Simulation summary

Formula; Symmetry; Case; Method; Remark; Result; measured
GaCrB2O6; R-3, no. 148; spins 120° spiral; AM05; -; "largest spin moment on one atom 2.400 μB; energy relative to the parallel start 0.935 meV per Cr atom"; -
Ti5Ag3; P4/mmm; -; hybrid DFT (HSE06); doubtful; largest spin moment on one atom 1.153 μB; -
Fe2P2O7; C2/m; -; DFT (LDA); -; largest spin moment on one atom 3.590 μB; -
cupric fluoride; Cmce, no. 64; on the lattice of AuF2; r²SCAN+D3(BJ); -; largest spin moment on one atom 0.798 μB; CuF2 (P21/c): ordered moment 0.75 μB (for Cu, at 1.9 K, by neutron diffraction, on a powder)
LiCrTe2; P-3m1; spins 120° spiral; hybrid DFT (HSE06); -; "largest spin moment on one atom 3.328 μB; energy relative to the parallel start -7.816 meV per Cr atom"; LiCrTe2 (P-3m1): ordered moment 2.36 μB (for Cr, 4 K, neutron powder diffraction)
MnZnAsO; P4/nmm, no. 129; spins up-up-down-down; WC; -; "largest spin moment on one atom 3.564 μB; energy relative to the parallel start -2.846 meV per Mn atom"; -
La6IrO12; R-3; +1% biaxial strain in the (0001) plane; hybrid DFT (HSE06); doubtful: the run may have ended in a false, metastable or unconverged electronic or spin state; "largest spin moment on one atom 0.610 μB; median energy of the optical transitions 6.482 eV"; -
NiWO4; P2/c; spins up-down-up-down; PBEsol+U; -; "largest spin moment on one atom 1.799 μB; energy relative to the parallel start -2.516 meV per Ni atom"; NiWO4 (P2/c): ordered moment 2.25 μB (for Ni, by neutron diffraction, on a single crystal)
Mn2Ag2NiO6; R3, no. 146; at 6 GPa; AM05; -; largest spin moment on one atom 2.567 μB; -
Co8TiY3; R3m, no. 160; at 5 GPa; DFT-PBEsol; -; largest spin moment on one atom 0.000 μB; -
plutonium(III) oxysulfide; P-3m1, no. 164; +2.4% uniaxial strain along [0001]; optB88-vdW+U; -; largest spin moment on one atom 5.096 μB; -
VNbTi2O8; P2/m, no. 10; +1.5% biaxial strain in the (001) plane; DFT (r2SCAN); -; "largest spin moment on one atom 1.734 μB; energy relative to the unstrained cell 3.081 meV/atom; mean in-plane stress, positive in tension 3.833 GPa"; -
Cu3BaO4; Cmmm, no. 65; +2.25% uniaxial strain along [001]; PBEsol+SOC; doubtful; largest spin moment on one atom 0.206 μB; -
KMnCl3; Pm-3m; -1% biaxial strain in the (111) plane; SCAN+rVV10; -; largest spin moment on one atom 4.463 μB; unstrained KMnCl3 (β, Pnma): ordered moment 3.78 μB (for Mn, spiral magnetic structure)
cupric chloride; -; 2D slab, -1.2% uniaxial strain in its plane, at right angles to a shortest lattice vector; HSE03; -; largest spin moment on one atom 0.620 μB; -
Cu2NiO2; C2/c; spins parallel; hybrid DFT (HSE06); -; largest spin moment on one atom 1.643 μB; -